{"compound": "AgAuS", "space_group": "Ima2", "method": "SCAN+rVV10", "remark": "doubtful: the cell isn't fully relaxed", "E_onset (α = 10 μm⁻¹) [eV]": 1.511, "optical reflectance for 589 nm light [%]": 31.55, "optical constant n at 589 nm": 3.300, "extinction coefficient k at 589 nm": 0.892, "optical constant n at 193 nm": 1.582, "extinction coefficient k at 193 nm": 1.609}
{"compound": "HMnOI", "space_group": "Cmc21, #36", "method": "PBEsol+DMFT", "largest long-lived d-shell local moment in the paramagnetic state [μ_B]": 4.884, "max. instantaneous d moment [μ_B]": 4.895}
{"compound": "CsNa2BiSe4", "space_group": "I-42m, #121", "method": "vdW-DF-cx", "calculated bandgap [eV]": 0.5}
{"compound": "In8Ge3", "space_group": "C2/m", "method": "GGA-PBEsol", "remark": "doubtful: the k-mesh, or the interpolation on it, may be too coarse", "heat of formation [eV per atom]": 0.1}
{"compound": "HAlS2", "space_group": "Pmn21", "method": "GW (G0W0@r2SCAN)", "E_onset (α = 10 μm⁻¹) [eV]": 6.037, "optical constant n at 193 nm": 3.505, "extinction coefficient k at 193 nm": 0.549}
{"compound": "Si2H7NS", "space_group": "Cc, #9", "system": "+1.5% biaxial strain in the (001) plane", "method": "SCAN", "remark": "doubtful", "harmonic average of the effective mass of holes over crystal directions [m_0]": 1.899}
{"compound": "Y3Co2Zn", "space_group": "P4/mmm, #123", "method": "WC", "density of states N(E) averaged over approximately E_F ± 0.2 eV [states/eV per atom]": 0.633, "spin polarization around the Fermi energy [%]": 0.86, "largest atomic spin magnetic moment [μ_B]": 0.529}
{"compound": "TiSi2O6", "space_group": "C2", "system": "+3.6% shear strain between [001] and [010]", "method": "HSE", "calculated bandgap [eV]": 6.1}
{"compound": "Ir8Ag", "space_group": "I4/mmm, #139", "method": "GGA-PBEsol", "lattice parameter a [angstrom]": 9.964, "lattice parameter c [angstrom]": 2.664, "mass per unit volume [g/cc]": 20.66, "average nearest-neighbor distance [angstrom]": 2.619}
{"compound": "C12H8AgN5O3", "space_group": "C2, #5", "measured": "volume 11.46 Å³/atom (293 K, diffraction)", "method": "rVV10", "V/N [A^3/atom]": 11}
{"compound": "C3Si5", "space_group": "Pmm2, #25", "method": "vdW-DF3-opt1", "remark": "doubtful: it includes the strain energy of another functional's geometry", "heat of formation [eV per atom]": 0.5}
{"compound": "V2NiAl2B2", "space_group": "Cmmm, #65", "system": "-3% biaxial strain in the (001) plane, other dimensions held", "method": "r²SCAN", "average nearest-neighbor distance [angstrom]": 2.110, "shortest bond length from V to its first coordination sphere [angstrom]": 2.188, "d_max from V to its first coordination shell [angstrom]": 2.220}
{"compound": "CH2Br2", "space_group": "C2/c", "method": "r2SCAN+D3(BJ)", "remark": "doubtful", "harmonic average of the effective mass of holes over crystal directions [m_0]": 3.428}
{"compound": "CsMnC3N3", "space_group": "Fm-3m, #225", "system": "-1.5% uniaxial strain along [111]", "method": "WC", "calculated bandgap [eV]": 0.0}
{"compound": "Sn2C5Si", "space_group": "Pmm2", "method": "GGA-PBEsol", "heat of formation [eV per atom]": 1.0}
{"compound": "Fe3Au5", "space_group": "P2/m, #10", "method": "r²SCAN", "remark": "not the ground state", "V/N [A^3/atom]": 16}